DFT results

Within PET-OMAD-S (machine-learned potential), trigonal CaScAu2Ga2 (space group P-3m1) (remark: without LO-TO splitting) is found to have a maximum zone-center phonon frequency (no LO-TO splitting) of 218 1/cm. Within HSE06 hybrid DFT, rhombohedral Cd2HgMgS4 (space group R3m) is found to have a theoretical band gap E_g of 1.8 eV. Within optPBE-vdW, monoclinic Sr2MnPbTe4 (space group P2/m) is found to have a net magnetic moment μ of 0.6 μ_B/atom. Within GGA-PBEsol, trigonal NbV2RuN4 (space group P3m1) is found to have a near-Fermi-level density of states (DOS, window half-width ≈ 0.2 eV) of 0.559 states/eV per atom, a Hill-averaged shear modulus G_H of 189.4 GPa, a Young's modulus (Voigt–Reuss–Hill average) of 479.5 GPa, a second-order elastic constant C11 of 537.9 GPa, a second-order elastic constant C12 of 204.1 GPa and a second-order elastic constant C13 of 215.2 GPa. Within GGA-PBEsol, orthorhombic MgCd3S2Se2 (space group Fmm2) is found to have a conduction-band effective mass of 0.13 m₀. cubic MgZn3O4 (space group P-43m) was studied in HSE06 hybrid DFT, where its theoretical band gap E_g equals 3.1 eV. Experiment gives Mg0.25Zn0.75O (alloy, wurtzite, P63mc) a band gap of 3.8 eV (film, 300 K, optical absorption). Within Hartree-Fock, monoclinic Li3YAs2 (space group C2/m) is found to have an atomic volume of 19 Å³ per atom. Within r2SCAN meta-GGA, cubic Mg3HgS4 (space group P-43m) (at 2 GPa) (remark: without LO-TO splitting) is found to have a maximum zone-center phonon frequency (no LO-TO splitting) of 368 1/cm. monoclinic RhAlCl6 (space group C2) was studied in rVV10, where its theoretical band gap E_g equals 1.7 eV. Within r²SCANh, triclinic Mg3Zn3S2Se2Te2 (space group P1) is found to have a theoretical band gap E_g of 2.4 eV. cubic TaNiCo4 (space group F-43m) was studied in RPA@PBEsol (remark: doubtful: it includes the strain energy of another functional's geometry), where its heat of formation equals 0.0 eV per atom. tetragonal ScPd4CuGa2 (space group P4/mmm) was studied in HSE06 hybrid DFT, where its B_0 equals 144 GPa. Within r²SCAN+rVV10, RbNaCdSnCl6 (space group R3) is found to have a heat of formation of -1.7 eV per atom. Within r2SCAN meta-GGA, monoclinic Ti2NbV2Fe (space group C2/m) is found to have a lattice parameter along the a axis of 8.330 Å, a unit cell dimension b of 5.126 Å, a cell parameter along the c axis of 4.917 Å, a mass density of 6.392 g/cm^3, a mean nearest-neighbor separation of 2.580 Å and a conventional unit cell angle β of 121.0 deg. monoclinic AuAsO2 (space group P21/m) was studied in optB88-vdW, where its heat of formation equals -0.7 eV per atom. Within MACE-MPA-0 (machine-learned potential), ZnCdPb2P3As (space group P1) is found to have a Hill-averaged shear modulus G_H of 16.18 GPa, a Young's modulus (Voigt–Reuss–Hill average) of 44.03 GPa, a Poisson's ratio from the Hill-averaged bulk and shear moduli of 0.361, a polycrystalline longitudinal sound velocity of 3.561 km s⁻¹, a v_t (polycrystal) of 1.662 km s⁻¹ and a Debye characteristic temperature from elastic data of 185.8 K.